First-principles data

ordered Cd0.5Zn0.5O in P-4m2, #115 / PET-OMAD-S (machine-learned potential) / Hill shear modulus 26.31 GPa / VRH-averaged elastic modulus E 73.61 GPa / single-crystal elastic constant C11 168.3 GPa / single-crystal elastic constant C12 78.90 GPa / single-crystal elastic constant C13 113.7 GPa / single-crystal elastic constant C33 147.8 GPa
Cu4 S6 Si1 Sn1 in Cm, #8, (001) biaxial strain, ε = -3.6% / DFT-r2SCAN / calculated band gap Eg 0.44 eV [measured: unstrained Cu2Sn0.5Si0.5S3 (alloy, Cc): band gap 1.4 eV]
Ag1 Ga1 Mg2 S4 in I-42m, #121 / DFT-PBEsol / formation enthalpy -0.98 eV per atom
NbV3O10 in Pm / rVV10 / calculated band gap Eg 1.34 eV
GeTe3 in P4/mmm / DFT-HSE06 / calculated band gap Eg 0.00 eV
Al1 Sb1 in P42/mnm, #136 / DFT (LDA) (remark: without LO-TO splitting) / highest phonon wavenumber at q = 0 (without LO–TO splitting) 334 cm-1 [measured: Al1 Sb1 (F-43m): highest zone-centre phonon 319 cm⁻¹ (infrared reststrahlen reflectivity)]
Ge3S5Te in P31m / rVV10 / formation enthalpy -0.20 eV per atom
GaP in Cmc21 / HSE12 / calculated band gap Eg 2.45 eV [measured: GaP (phase not stated): band gap 2.32 eV (77 K, indirect)]
AlB2-type ScZn2 / OFR2 / atomic volume 16.7 Å^3/atom
Ca3 S4 Sb2 Te2 in R-3m, #166, (0001) biaxial strain, ε = +0.75% / MACE-MPA-0+D3(BJ) (machine-learned potential) / atomic volume 26.1 Å^3/atom
Al2 Cu1 Pd1 Zr2 in C2/m, #12 / PBEsol+SOC / calculated band gap Eg 0.00 eV
MgZn4Se3Te2 in Cm, +2% biaxial strain in the (001) plane / HSE12s / calculated minimum direct band gap 2.298 eV
C1 Ga1 Ta2 in R3m, #160 / DFT-r2SCAN / intrinsic resistivity at 300 K 16.1 uOhm cm
Mo1 Nb1 Ru1 in P4/nmm, #129 / DFT-HSE06 / formation enthalpy -0.18 eV per atom
Pt1 Ta1 in P4/nmm, #129 / DFT-PBEsol / bulk modulus B0 254 GPa
ordered ZnS0.5Se0.5 in I-42d, #122 / r2SCANh / atomic volume 21.1 Å^3/atom
Br6 K1 V1 in F-43m, #216 / DFT-r2SCAN (remark: doubtful) / effective mass of electrons 1.34 m_0
Hg1 Mg4 S1 Te4 in R3m, #160 / rVV10 / calculated minimum direct band gap 0.570 eV
Ag2 Ba1 S4 Si1 in I-42m, #121 / DFT-PBEsol / average high-frequency dielectric constant 6.728 / long-wavelength index of refraction (isotropic average) 2.594
As1 Ga1 Ge1 in R-3m, #166 / MACE-MPA-0 (machine-learned potential) / softest optical mode frequency at q = 0 (negative if unstable) 42.32 cm-1
Cd2 Hg1 S1 Se3 Zn1 in Pmm2, #25 / Stillinger-Weber (force field) / transverse acoustic velocity vT in polycrystalline form 2.205 km/s / elastic-constant Debye temperature TD 248.2 K
HfWGeSi3 in P4mm / DFT-HSE06 / DOS near EF (about ±0.2 eV) 0.210 states/eV per atom
Al3 Ba1 H3 Sn3 Sr2 in R3, #146 / MS0 / calculated minimum direct band gap 1.387 eV
Al3 As2 In1 Sb2 in R3m, #160, at a pressure of 1.5 GPa / DD-PBE0 / calculated band gap Eg 1.02 eV
Ag1 Ga1 Ge1 Se4 in I-4, #82, uniaxial [100] strain of +2.4%, laterally clamped / DFT-r2SCAN / total (electronic + ionic) dielectric constant 10.2
MoZn3 in Pmm2 / DFT-PBEsol / DOS near EF (about ±0.2 eV) 0.383 states/eV per atom / avg. Fermi velocity vF 4.375 10⁵ m/s / Hill shear modulus 31.86 GPa / VRH-averaged elastic modulus E 88.58 GPa / Drude plasma energy ħω_p averaged over directions 3.969 eV / direction-averaged ρλ 16.09 10⁻¹⁶ Ω m²
Hg1 Li2 Se3 Si1 Te1 in Cm, #8 / DFT-PBEsol / transverse acoustic velocity vT in polycrystalline form 1.622 km/s / elastic-constant Debye temperature TD 185.5 K
N1 O1 Sb1 Th2 in P3m1, #156 / LAK (remark: doubtful: it includes the strain energy of another functional's geometry) / formation enthalpy -2.34 eV per atom
K3BAsP in Cc / MACE-MPA-0 (machine-learned potential) / bulk modulus B0 19 GPa
Bi2 Na1 Rb1 Zn2 in P-3m1, #164 / PET-OMat-S (machine-learned potential) / formation enthalpy -0.21 eV per atom
Ba1 F6 Fe1 In1 in P3m1, #156 / SevenNet-0 (machine-learned potential) (remark: without LO-TO splitting) / highest phonon wavenumber at q = 0 (without LO–TO splitting) 447 cm-1
As4 Ni1 Pd3 Zn4 in P-43m, #215 / DFT-r2SCAN / formation enthalpy -0.30 eV per atom